DFT results

Task: estimate the PBEsol result for Sn2SeTe in R-3m (using the Ge2SeTe cell parameters).
Answer: ⟨d_NN⟩ 2.830 Å and mean Sn-site bond distance (CN = 6) 2.865 Å

Task: estimate the LDA result for Cd8S3Se3Te2 in P4mm.
Answer: D(E) averaged from about 0.4 eV below to about 0.4 eV above E_F 0.197 states/eV per atom

Q: What does AM05 give for FeB-type HfSi in Pnma (+1% biaxial strain in the (001) plane)?
A: The D(E) averaged from about 0.2 eV below to about 0.2 eV above E_F is 0.221 states/eV per atom.

Task: estimate the PBE+U result for CGSe in P3m1.
Answer: V/N 23.1 Å³ per atom
Experiment gives CuGaSe2 (I-42d) a volume of 21.76 Å³/atom (293 K, diffraction).

Q: What does HSE06@PBE give for a 2D sheet of Sn3Se4S2 (uniaxially strained in-plane by -1%, normal to a shortest lattice vector)?
A: The conduction band minimum below the vacuum level is 5.02 eV.

Q: What does PBEsol give for YMgKN2 in P-4m2 (4 GPa)?
A: The ε(0) is 9.8.

Q: What does PET-OMat-S (machine-learned potential) give for Au3Ag3Sb2 in R3m (16 GPa)?
A: The V/N is 17.6 Å³ per atom.

Task: estimate the PBEsol result for zinc-blende germanium carbide in F-43m.
Answer: conduction-band effective mass 0.32 m_e